{"formula": "cubic AlN", "sg": "F-43m", "experiment": "AlN (P63mc): Poisson's ratio = 0.25 (ceramic, hot-pressed), longitudinal speed of sound = 10.45 km/s (ceramic, sintered, 1-2% porosity, typical value); AlN (wurtzite, P63mc): transverse speed of sound = 6333 m/s, Debye temperature = 1150 K", "xc": "PBEsol", "VRH Poisson's ratio": 0.253, "longitudinal wave speed c_L in a polycrystal [km/s]": 10.54, "transverse sound velocity v_t of the polycrystalline aggregate [km/s]": 6.061, "θ_D^el [K]": 915.1}
{"formula": "sphalerite ZnTe", "case": "at p = 3 GPa", "experiment": "ZnTe (F-43m) at ambient pressure: Poisson's ratio = 0.3, longitudinal speed of sound = 3.8 km/s (298 K); ZnTe (cubic, F-43m) at ambient pressure: Debye temperature = 225 K (single crystal)", "xc": "PBEsol", "VRH Poisson's ratio": 0.335, "longitudinal wave speed c_L in a polycrystal [km/s]": 4.022, "transverse sound velocity v_t of the polycrystalline aggregate [km/s]": 2.006, "θ_D^el [K]": 224.6}
{"formula": "rock salt PbSe", "experiment": "Poisson's ratio = 0.28, longitudinal speed of sound = 3200 m/s (300 K, ultrasonic pulse-echo), transverse speed of sound = 1750 m/s (300 K, ultrasonic pulse-echo), Debye temperature = 141 K (rock-salt)", "xc": "PET-OMAD-S (machine-learned potential)", "VRH Poisson's ratio": 0.303, "longitudinal wave speed c_L in a polycrystal [km/s]": 3.027, "transverse sound velocity v_t of the polycrystalline aggregate [km/s]": 1.609, "θ_D^el [K]": 175.4}
{"formula": "fcc Rh", "experiment": "Poisson's ratio = 0.26 (fcc, 293 K), longitudinal speed of sound = 6190 m/s, transverse speed of sound = 3465 m/s (polycrystal, 293 K), Debye temperature = 480 K (low-temperature value)", "xc": "PBEsol", "VRH Poisson's ratio": 0.255, "longitudinal wave speed c_L in a polycrystal [km/s]": 6.479, "transverse sound velocity v_t of the polycrystalline aggregate [km/s]": 3.717, "θ_D^el [K]": 515.9}
{"formula": "rock salt KF", "case": "at p = 15 GPa", "experiment": "KF (Fm-3m) at ambient pressure: Poisson's ratio = 0.28", "xc": "PBEsol", "VRH Poisson's ratio": 0.392}
{"formula": "rock salt LiCl", "experiment": "Poisson's ratio = 0.244 (single crystal, 300 K), longitudinal speed of sound = 5.26 km/s (NaCl structure, polycrystal, derived from elastic constants and density, VRH average), transverse speed of sound = 3.046 km/s (rock salt, 295 K, Hill average of measured single-crystal constants, ultrasonic pulse), Debye temperature = 420 K", "xc": "PBEsol", "VRH Poisson's ratio": 0.223, "longitudinal wave speed c_L in a polycrystal [km/s]": 5.569, "transverse sound velocity v_t of the polycrystalline aggregate [km/s]": 3.323, "θ_D^el [K]": 432.8}
{"formula": "NaCl-type BaS", "case": "-1.5% biaxial strain parallel to (111)", "xc": "PBEsol", "VRH Poisson's ratio": 0.274, "longitudinal wave speed c_L in a polycrystal [km/s]": 4.367, "transverse sound velocity v_t of the polycrystalline aggregate [km/s]": 2.438, "θ_D^el [K]": 256.1}
{"formula": "antifluorite Na2S", "sg": "Fm-3m", "xc": "PBEsol", "VRH Poisson's ratio": 0.241, "longitudinal wave speed c_L in a polycrystal [km/s]": 5.373, "transverse sound velocity v_t of the polycrystalline aggregate [km/s]": 3.137, "θ_D^el [K]": 364.5}